KBr₂F (space group P4/mmm) / r2SCAN / high-frequency dielectric constant ε∞ (r2SCAN) 3.36
Al₂O₂BrCl (space group Amm2) / HSE06 / calculated direct band gap 5.76 eV
MgPH₂Br (space group P222₁) / r2SCAN / calculated bandgap energy 3.83 eV
Li₄Sm₃Ge₄ (space group Immm) / PBE / formation energy -0.68 eV per atom
BeB₂S₄ (space group I-4) / HSEsol / average volume per atom 13.7 Å3/atom
τ-MnAl (space group P4/mmm) / PBE / average volume per atom 13.2 Å3/atom
α-Sr₂VO₄, double counting: following, kelvin: 600 / PBEsol+DMFT at 600 K / proportion of states on the magnetic ions at that gap's poorer edge 0.0 %
Cs3P7 (space group Cm) / HSE06 / calculated bandgap energy 2.94 eV
theta-Ni2Si (space group P63/mmc) / r2SCAN / rigidity modulus 68 GPa / Young's modulus E 185 GPa [measured: Ni2Si (Pnma): Young's modulus = 160.88 GPa]
mixed-valence perovskite CsAuCl₃ / r²SCAN+rVV10 / average volume per atom 29.1 Å3/atom [measured: volume = 30.49 Å³/atom (diffraction)]
BaSrMn₂P₄ (space group Amm2) / r2SCAN / formation energy -0.97 eV per atom
VO(OH) (space group P2₁3) / r²SCAN+rVV10 / average volume per atom 7.7 Å3/atom
AlRuO₄ (space group I4₁md) / r2SCAN / average volume per atom 9.8 Å3/atom
Na₃TaS₄ (space group P-43m) / G₀W₀@r²SCAN / calculated Eg,dir − Eg (G0W0, no excitonic effects) 0.11 eV
ThCoSi (space group Cmcm) / PBE / formation energy -0.69 eV per atom
MnWO4 (space group P2/c) / r²SCAN+U / average volume per atom 11.6 Å3/atom [measured: volume = 11.50 Å³/atom (diffraction)]